[HSE06@PBE] In6TeS5, sheet, uniaxial Δa/a0 = +0.75%, with a the shortest lattice vector: calculated band-gap energy = 2.64 eV
[DFT-PBE] orthorhombic In3AsSb2 (Imm2), +0.75% [100] uniaxial strain: total energy per atom referenced to zero strain = 0.323 meV atom⁻¹, σ_uniaxial (tensile > 0) = 0.374 GPa
[DFT-PBEsol] cubic trivanadium silicide: V/N = 12.6 Å3/atom; vs experimental value: volume 13.15 Å³/atom (diffraction)
[DFT-PBE] orthorhombic TiPdSi2 (Pmc2_1), biaxially strained by -1% in the (010) plane: mean density of states in a window of roughly ±0.4 eV centred on EF = 0.530 states/eV per atom, total energy per atom referenced to zero strain = 1.369 meV atom⁻¹, avg. in-plane stress (+ = tension) = -1.498 GPa
[rev-vdW-DF2] cubic nickel monoselenide (F-43m): mean density of states in a window of roughly ±0.2 eV centred on EF = 1.017 states/eV per atom, ΔE (vs. P4/nmm phase) = 35.17 meV atom⁻¹
[SevenNet-l3i5 (machine-learned potential)] SrTi2SnO6 (R32): formation energy per atom = -2.67 eV atom⁻¹
[PBE0@PBE] tetragonal ordered HgBr0.5I0.5 (I4mm), biaxially strained by +2% in the (110) plane (remark: doubtful: the k-points may have missed a band edge, or a crossing of bands): calculated smallest direct gap = 3.724 eV
[DFT (r2SCAN)] tetragonal ordered Hf0.8Zr0.2N (I4/m): length of lattice vector a = 7.157 angstrom, c lattice constant = 4.529 angstrom, density = 12.53 g/cm3, mean nearest-neighbor separation = 2.239 angstrom, shortest bond length from N to its first coordination sphere = 2.232 angstrom, first-shell N bond distance (max.) = 2.311 angstrom
[rev-vdW-DF2] Pb4SnSe4Te (R3m), -0.75% biaxial strain in the (0001) plane: length of lattice vector a = 4.358 angstrom, c lattice constant = 54.19 angstrom, density = 7.775 g/cm3, mean nearest-neighbor separation = 3.073 angstrom, shortest bond length from Pb to its first coordination sphere = 3.074 angstrom, first-shell Pb bond distance (max.) = 3.224 angstrom
[r2SCAN+SOC] tetragonal HfW2N3 (I4/mmm): V/N = 10.9 Å3/atom
[DFT-PBE] tetragonal MgSc2O4 (I4/mmm): V/N = 11.2 Å3/atom
[HSEsol] monoclinic ordered SnS0.5Te0.5 (Pm): calculated band-gap energy = 0.00 eV
[DFT-PBEsol] orthorhombic Fe2Co2PdNi3 (Pmm2), biaxially strained by +2% in the (001) plane: mean density of states in a window of roughly ±0.2 eV centred on EF = 0.767 states/eV per atom, degree of spin polarisation around EF = -57.77 %, maximum spin magnetic moment on a single atom = 2.930 μB, total energy per atom referenced to zero strain = 6.846 meV atom⁻¹, avg. in-plane stress (+ = tension) = 4.757 GPa
[DFT-PBEsol] rhombohedral ordered Al1.5In0.5O3 (R3): orientationally averaged effective hole mass (harmonic average) = 2.109 m₀
[HSE06@PBE] cubic ordered Si0.875Ge0.125 (P-43m), +2.4% (001) biaxial strain, out-of-plane dimension fixed: calculated smallest direct gap = 0.900 eV
[DFT-PBE] trigonal ordered Si0.5Ge0.5 (P-3m1), biaxially strained by +4.5% in the (0001) plane: length of lattice vector a = 4.130 angstrom, c lattice constant = 19.37 angstrom, density = 3.508 g/cm3, mean nearest-neighbor separation = 2.456 angstrom, shortest bond length from Si to its first coordination sphere = 2.449 angstrom, first-shell Si bond distance (max.) = 2.506 angstrom